First-principles data

- rhombohedral Nb2Ni3Ag in R-3m: PET-OMat-S (machine-learned potential) formation energy 0.10 eV per atom
- tetragonal MgSnO2 in P4mm, pressurized to 2 GPa: PBE+D3(BJ) lowest zone-center optical phonon frequency (negative if imaginary) 212.0 cm⁻¹
- hexagonal WSeTe in P-6m2: revPBE computed bandgap 0.64 eV
- monoclinic Mo4SSe6Te in Pm: PBE+D3(BJ) atomic volume 20.0 Å3/atom
- alpha-gallium oxide in R-3c, pressurized to 6 GPa: GW (G₀W₀@PBE) computed lowest direct bandgap 4.708 eV [lab value: Ga2O3 (α (corundum), R-3c) at ambient pressure: smallest direct gap = 5.3 eV]
- rhombohedral Tl3SbS3 in R3m: PBEsol atomic volume 26.5 Å3/atom
- orthorhombic CsRbFe4As4 in Cmmm, -1.2% isotropic strain within the (100) plane: PBE longest Cs–neighbour distance in the first coordination sphere 3.744 Å, lattice strain perpendicular to the (100) planes 0.649 %
- Au3Cd3AlAs in Pmm2: PBEsol ρ 11.60 g/cm3, average nearest-neighbor distance ⟨dNN⟩ 2.796 Å, lattice constant a 2.982 Å, length of lattice vector b 10.06 Å, lattice parameter c 4.913 Å, average Au-site bond length (first coordination sphere) 2.963 Å
- wurtzite aluminum antimonide: MACE-MPA-0 (machine-learned potential) (remark: without LO-TO splitting) ω_max(Γ) 278 cm⁻¹ [lab value: AlSb (F-43m): highest zone-centre phonon = 319 cm⁻¹ (infrared reststrahlen reflectivity)]
- rhombohedral ScInN2 in R-3m, uniaxial strain ε = -3% along [0001]: MACE-MPA-0 (machine-learned potential) atomic volume 11.9 Å3/atom
- CuS in Fm-3m: PBEsol mean density of states in a window of roughly ±0.2 eV centred on EF 0.499 states/eV per atom, average Fermi velocity 7.894 10⁵ m/s, ΔE (vs. P42/mmc phase) 1.15 meV per atom
- trigonal InGaN2 in P3m1, -1% isotropic strain within the (0001) plane: SevenNet-l3i5 (machine-learned potential) (remark: without LO-TO splitting) ω_max(Γ) 613 cm⁻¹
- trigonal NiCuSn2 in P3m1: PBEsol mean density of states in a window of roughly ±0.4 eV centred on EF 0.408 states/eV per atom
- tetragonal Hf2ZrTiO8 in P-42m, uniaxial strain ε = +0.8% along [100]: PBE computed bandgap 3.33 eV
- orthorhombic LiSbCr4O8 in Imm2: HSE06 computed bandgap 2.48 eV
- orthorhombic MnFeNi2 in Pmmm: PBEsol atomic volume 10.8 Å3/atom